Calculated properties

Compound	Symmetry	Case	Method	Remark	Result	lab value
LiSmCu2P2	P-3m1	-	PBEsol, Reuss's bound at 300 K	-	Reuss lower bound on the bulk modulus at T = 300 K from GGA-PBEsol 97 GPa	-
SnNb2S4	R-3m	-	r2SCAN meta-GGA	-	Allen-Dynes logarithmic average frequency ω_ln calculated with the r2SCAN functional 15.2 meV; London penetration depth λ_L in the clean limit 81 nm; clean-limit coherence length (r2SCAN) 19 nm; relative width of the superconducting gap distribution on the Fermi surface (r2SCAN functional) 49 %; λ_ep⟨(ħω)²⟩ with the r²SCAN functional 492 meV²	-
CoIrBe2	Fm-3m	-	r2SCAN meta-GGA	-	formation enthalpy -0.41 eV per atom	-
Pb3MgNb2O9	Cmmm	gap: HSE06, wavelength: 589, thickness: 500	PBE with spin-orbit coupling, by independent particles and with the shift to HSE06's gap, at 589 nm	-	SOC-included sub-direct-gap refractive index at 589 nm 2.78; Δn at 589 nm (with SOC, for hν < direct E_g) 0.081	-
LaPuZn2	P4/mmm	-	r2SCAN meta-GGA	-	volume per atom 24.5 Å³ per atom	-
LaH4	I4/mmm	-	r²SCAN+rVV10	-	volume per atom 9.2 Å³ per atom	-
Cd(IO3)2	P21	-	G0W0 with spin-orbit coupling	-	theoretical E_g 5.51 eV	-
Ca4Pt3	P4/mmm	-	DFT (PBEsol)	-	crystallographic density D_x 7.60 g cm⁻³; D(E_F) 0.35 per eV per atom	-
Li2ZnCl4	Pmn21	-	r²SCAN+rVV10	-	lowest zone-center optical phonon frequency 52 cm-1; highest phonon frequency at Γ with the non-analytical term correction 423 cm-1; average frequency ω_avg of the polar lattice vibrations 210 cm-1	-
Ni3MnO4	R-3m	-	r²SCAN+U	-	formation enthalpy -1.41 eV per atom	-
Mg5InGa	C2/m	-	r2SCAN meta-GGA	-	total magnetic moment per atom 0.00 μB/atom	-
ScSiS	P4/nmm	-	DFT (PBEsol)	-	ρ(300 K) 15.0 μΩ-cm	-
LaGeTaO6	P312	-	DD-r²SCANH with spin-orbit coupling	-	DD-r2SCANH minimum direct gap minus fundamental gap 0.00 eV	-
ScC2N3Te	Pmma	-	r²SCAN+rVV10	-	wavenumber of the softest optical phonon 38 cm-1; highest phonon frequency at Γ with the non-analytical term correction 2327 cm-1; summed width of the hyperbolic frequency windows 195 cm-1; ω_min of the polar optical modes 65 cm-1	-
CaAcSb	I4/mmm	-	DFT (PBEsol)	-	crystallographic density D_x 6.49 g cm⁻³; D(E_F) 0.60 per eV per atom	-
Y4SbTe3	Pm-3m	-	r2SCAN meta-GGA	-	formation enthalpy -1.52 eV per atom	-
TlTaS3	Pnma	-	r²SCAN+rVV10	-	volume per atom 23.0 Å³ per atom	volume 22.97 Å³/atom (diffraction)
SnSe	R-3m	-	HSE06+D3	-	theoretical E_g 0.00 eV	SnSe (Pnma): band gap 0.9 eV (indirect)
Sr6N2Te3	I4/mmm	-	r²SCAN with independent particles and r²SCAN's gap, where absorption reaches 1 per μm	-	photon energy at α = 1 × 10⁴ cm⁻¹ 1.29 eV	-
RbBiSbF7	P21	-	HSE06 hybrid DFT	-	theoretical min. direct gap 5.81 eV; theoretical energy gap including spin-orbit interaction 4.94 eV	-
KReO4	P21/m	-	r2SCAN meta-GGA	-	theoretical E_g 4.65 eV	-
Sc2GeTe	R-3m	-	r2SCAN meta-GGA	-	line resistivity at 8 nm linewidth and 300 K (square cross-section, r2SCAN) 93.0 μΩ-cm	-
Hg2SiTe4	I-4	-	r²SCAN+rVV10	-	theoretical min. direct gap 0.89 eV	-
HgTaS2	R-3m	-	r²SCAN+rVV10, for the best-conducting or the mean polarisation	above a zero of ε1 at 1.00 eV that is too damped to count	lowest plasmon energy ħω_p (highest-conductivity or averaged polarization) 18.76 eV	-
TiTc	Pm-3m	-	isotropic Eliashberg theory in r²SCAN	-	r2SCAN superconducting transition temperature from isotropic Eliashberg theory 0.9 K	-
cubic perovskite TlCdF3	-	-	r²SCAN, of the electrons alone, at long wavelengths	-	refractive index n 1.743; optical birefringence 0.000	-
NaNbN2	Pna21	-	DD-r²SCANH with spin-orbit coupling	-	DD-r2SCANH minimum direct gap minus fundamental gap 0.28 eV	-
double perovskite Ba2MgWO6	-	-	HSE06 hybrid DFT	-	total magnetic moment per atom 0.00 μB/atom	-
KTlO	C2/m	-	r2SCAN meta-GGA	-	m*_DOS,e 0.66 m_e; electron effective mass in the lightest direction 0.35 m_e; largest principal value of the conduction-band effective mass tensor 0.51 m_e; vertical energy gap from the conduction band edge to the next band up 2.02 eV; density of states effective mass of holes m_dh 2.77 m_e; lowest hole effective mass in any crystal direction 1.05 m_e	-
BaPtN	P42/mmc	-	r2SCAN meta-GGA	-	r2SCAN electron-phonon resistivity at 300 K in the lowest-resistivity direction 4.22 μΩ-cm; maximum-to-minimum directional resistivity ratio from the r²SCAN functional 42.45; r2SCAN electron-phonon resistivity at 77 K in the Ziman approximation 0.95 μΩ-cm; phonon-limited temperature coefficient of resistivity α (r2SCAN, 300 K) 0.429 % per K; Drude relaxation time at 300 K (r2SCAN) 42.4 fs; intraband plasma energy at the r2SCAN level 4.29 eV	-
AgBTe2	I-42d	-	r²SCAN, of the electrons alone, at long wavelengths	-	optical birefringence 0.107; refractive index n 3.210	-
BaScO(BO3)	P-6	-	r2SCAN meta-GGA	-	total magnetic moment per atom 0.00 μB/atom	-